Simulation summary

* Li3PbBi3ZnCl16 (P-4): an optimally tuned hybrid with spin-orbit coupling calculated band gap 4.36 eV
* tetragonal Pt2LaO4 (#131): DFT-r2SCAN calculated band gap 0.00 eV
* monoclinic GaSi3C3N (#6): DFT-HSE06 calculated band gap 3.60 eV
* orthorhombic NbAgO3 (#57): TASK calculated band gap 2.31 eV; vs observed: band gap = 2.8 eV (polycrystal, UV-vis absorption)